First-principles data

crystal & space group & system & method & remark & result & experiment \\
\hline
ordered In0.25Ga0.75P & R3m, rhombohedral & biaxial ε_∥ = +3%, (0001) plane & PET-OMAD-S (machine-learned potential) & - & elastic strain energy 17.91 meV atom⁻¹; mean in-plane stress σ_∥ (positive = tensile) 4.308 GPa & - \\
cuprite-type silver oxide & - & - & CHGNet 0.3.0 (machine-learned potential) & without LO-TO splitting & highest optical phonon frequency at Γ 409 cm^-1 & highest zone-centre phonon = 540 cm⁻¹ (powder, 300 K, far-infrared absorption) \\
Zn5V4 & I4/mmm, tetragonal & biaxial ε_∥ = +1.6%, (001) plane & WC & - & mean density of states in a window of roughly ±0.2 eV centred on E_F 0.645 states/eV per atom & - \\
SnCu2Ag & F-43m, cubic & - & r²SCAN & - & mean density of states in a window of roughly ±0.2 eV centred on E_F 0.208 states/eV per atom; mean Fermi velocity ⟨v_F⟩ 12.96 10⁵ m/s & - \\
WMg4SiO8 & P3m1, trigonal & - & HSEsol & - & computed band-gap energy 0.00 eV & - \\
B2 ZnTi & Pm-3m, cubic & biaxially strained by +1.6% in the (001) plane, cell otherwise fixed & PET-MAD-S 1.6 (machine-learned potential) & without LO-TO splitting & highest optical phonon frequency at Γ 214 cm^-1 & - \\
PtNiCu6 & P4/mmm & - & EAM (force field) & - & cell volume per atom 11.6 Å³ per atom & - \\
NbReS4 & P-3m1 & - & BLYP & doubtful: the smearing may have much effect on the result & largest local magnetic moment (spin contribution) 0.001 μ_B & - \\
Al4ZnAg2Pd & Amm2, orthorhombic & - & GGA-PBEsol & - & mean density of states in a window of roughly ±0.2 eV centred on E_F 0.238 states/eV per atom & - \\
PbSc2MgO6 & P-6m2, hexagonal & - & MACE-MPA-0 (machine-learned potential) & - & formation enthalpy -2.50 eV/atom & - \\
indium phosphide (InP) & P63mc, hexagonal & in the InAs lattice & WC & - & bulk modulus B 35 GPa & unstrained InP (zincblende, F-43m): bulk modulus = 71.1 GPa (ultrasonic) \\
ordered Ga0.5Al0.5N & P3m1, trigonal & P3m1 ordering, 12% unlike pairs & vdW-DF-cx & doubtful: it includes the strain energy of another functional's geometry & ΔE relative to the P3m1 ordered structure (25% unlike pairs) -1.143 meV atom⁻¹ & - \\
SnPb3Te4 & Cmmm, orthorhombic & - & LDA & - & bulk modulus B 49 GPa & - \\
TiMg2SiO6 & R3, rhombohedral & - & GGA-PBEsol & - & lattice parameter along the a axis 4.922 Å; cell parameter along the c axis 13.56 Å; theoretical density 3.861 g/cm³; mean nearest-neighbour distance 1.858 Å; minimum distance from Ti to its nearest neighbors 1.886 Å; largest Ti–ligand distance in the first coordination shell 2.047 Å & - \\
zirconium diselenide (ZrSe2) & - & 2D slab & r²SCAN & - & computed minimum direct band gap 1.457 eV & - \\
PtHfSi & F-43m, cubic & uniaxial [001] strain of +3% & GGA-PBE & - & elastic strain energy 6.431 meV atom⁻¹; applied uniaxial stress (σ > 0 for tension) 3.648 GPa & - \\
cubic PbTiO3 & Pm-3m & started as Pmmm & GGA-PBEsol & - & formation enthalpy -2.40 eV/atom & PbTiO3 (macedonite, P4mm): formation enthalpy = -1198.7 kJ/mol, or -2.4847 eV/atom (298.15 K) \\
Ti3SrBa2O9 & Pmm2, orthorhombic & - & MACE-MPA-0 (machine-learned potential) & - & cell volume per atom 13.0 Å³ per atom & - \\
AgNiAsBr & R3m & at 6 GPa & PBE+SOC & - & mean density of states in a window of roughly ±0.2 eV centred on E_F 0.603 states/eV per atom; mean Fermi velocity ⟨v_F⟩ 3.492 10⁵ m/s & - \\
ordered W0.75Mo0.25Se0.5Te1.5 & Pm, monoclinic & biaxially strained by -4.5% in the (001) plane, cell otherwise fixed & r2SCAN+D3(BJ) & - & mean density of states in a window of roughly ±0.4 eV centred on E_F 0.252 states/eV per atom; elastic strain energy 70.62 meV atom⁻¹; mean in-plane stress σ_∥ (positive = tensile) -11.18 GPa & - \\
ordered In0.5Ga0.25Al0.25P & Cm, monoclinic & biaxially strained by -3% in the (001) plane, cell otherwise fixed & HSEsol & - & computed minimum direct band gap 2.138 eV & - \\
SnHfS4 & - & 2D slab & MS2 & - & E_vac − E_CBM 6.22 eV & - \\
Sc3YLu2O9 & P3m1, trigonal & biaxially strained by +3% in the (0001) plane, cell otherwise fixed & MS2 & - & directionally averaged hole effective mass (harmonic mean) 0.998 m_0; elastic strain energy 26.72 meV atom⁻¹; mean in-plane stress σ_∥ (positive = tensile) 11.52 GPa & - \\
ReAgS4 & Fd-3m, cubic & - & GGA-PBE & - & formation enthalpy -0.02 eV/atom & - \\
cubic ReO3 & Pm-3m & +1.5% biaxial strain in the (110) plane, other dimensions held & WC & - & lowest ω_opt(Γ) (< 0 if imaginary) 338.5 cm^-1 & - \\
germanium (Ge) & Ia-3, cubic & - & GGA-PBE & - & bulk modulus B 55 GPa & Ge (4-coordinated, Fd-3m): bulk modulus = 75 GPa \\
Mo2TiN3 & P-3m1, trigonal & - & r²SCAN & - & mean density of states in a window of roughly ±0.4 eV centred on E_F 0.381 states/eV per atom & - \\
InCuF4 & C2/m, monoclinic & biaxial ε_∥ = -0.8%, (001) plane & r²SCAN & doubtful: the gap is so narrow that the bands may be crossed or inverted & computed band-gap energy 0.11 eV & - \\
K4OI2 & I4/mmm, tetragonal & biaxially strained by +2% in the (100) plane, cell otherwise fixed & GGA-PBE & - & mean nearest-neighbour distance 2.968 Å; minimum distance from I to its nearest neighbors 3.765 Å; largest I–ligand distance in the first coordination shell 3.828 Å & - \\
ordered W0.5Mo0.5Te2 & - & 2D slab & MS2 & - & ionisation energy 4.94 eV & - \\
carbon (C) & - & 2D slab, ΔL/L_0 = +4% along the in-plane direction orthogonal to a shortest lattice vector, other dimensions clamped & GGA-PBEsol & - & mean nearest-neighbour distance 1.438 Å; vertical height h between the lowest and highest atoms 0.000 Å; minimum distance from C to its nearest neighbors 1.438 Å; largest C–ligand distance in the first coordination shell 1.472 Å & - \\
TaAlMg2O6 & Fm-3m, cubic & - & r2SCAN+rVV10 & - & computed minimum direct band gap 2.437 eV & - \\